At the PBEsol level, MgZnTe2 (P3m1) shows a mass density of 4.677 g/cm^3, a mean nearest-neighbour (NN) spacing of 2.672 Å, a unit cell dimension a of 4.400 Å, a unit cell dimension c of 7.302 Å and an average nearest-neighbor distance at the 4-coordinate Mg site of 2.757 Å.
According to r2SCAN, ordered Ga0.5Al0.5P (#156) ((0001)-plane biaxial strain: +2%) has a strain energy of 10.26 meV/atom and a mean biaxial stress (tension positive) of 3.898 GPa.
According to PBEsol, InAuAgSb (#156) has an intrinsic resistivity at 300 K of 13 μΩ cm.
At the PET-OMAD-S (machine-learned potential) level, auricupride (AuCu3) (remark: without LO-TO splitting) shows a highest Γ-point phonon frequency of 218 1/cm.
In experiments on unstrained SrC2 (I4/mmm), the volume is 19.09 Å³/atom (diffraction). According to r2SCAN, tetragonal SrC2 (ε_[110] = +1%, uniaxial) has a volume per atom of 19 Å³/atom.
According to PW91, GaAlNAs (#156) has a calculated bandgap energy of 0.0 eV.
According to r2SCAN, FeAg3 (#221) (remark: not the ground state; doubtful: it includes the strain energy of another functional's geometry) has an E_f of 0.4 eV atom⁻¹.
According to PBEsol, TaCo2Al (#123) (lattice parameters set to TaRu2Al values) has a ħω_p,c of 3.392 eV, a directionally averaged resistivity–mean free path product of 18.60 10⁻¹⁶ Ω m², a bulk resistivity × MFP, basal plane of 17.03 10⁻¹⁶ Ω m² and a ρ × λ parallel to the c axis of 22.82 10⁻¹⁶ Ω m².
According to PBE+D3(BJ), InAl2Sb2As (#119) (remark: doubtful: it includes the strain energy of another functional's geometry) has an E_f of -0.1 eV atom⁻¹.
In the lab, W (Im-3m) shows an electron–phonon coupling constant of 0.28 (by McMillan's formula). According to r2SCAN, W (#229) has an electron-phonon coupling constant λ of 0.257 and an electron MFP at 300 K of 19.27 nm.
At the LDA (VWN) level, fluorite-type AuGa2 (+3% (001) biaxial strain, out-of-plane dimension fixed) shows a DOS within ~0.2 eV of E_F of 0.333 states/eV per atom and a mean carrier speed at the Fermi energy of 10.94 10⁵ m/s.
According to PBEsol, ordered MgS0.5Te0.5 (#115) has a second-order elastic constant C13 of 39.72 GPa, a second-order elastic constant C33 of 50.26 GPa, a second-order elastic constant C44 of 19.28 GPa, a Hill-averaged Poisson ratio of 0.359, an aggregate compressional wave velocity V_P of 4.506 km/s and a transverse elastic wave velocity in the polycrystal of 2.114 km/s.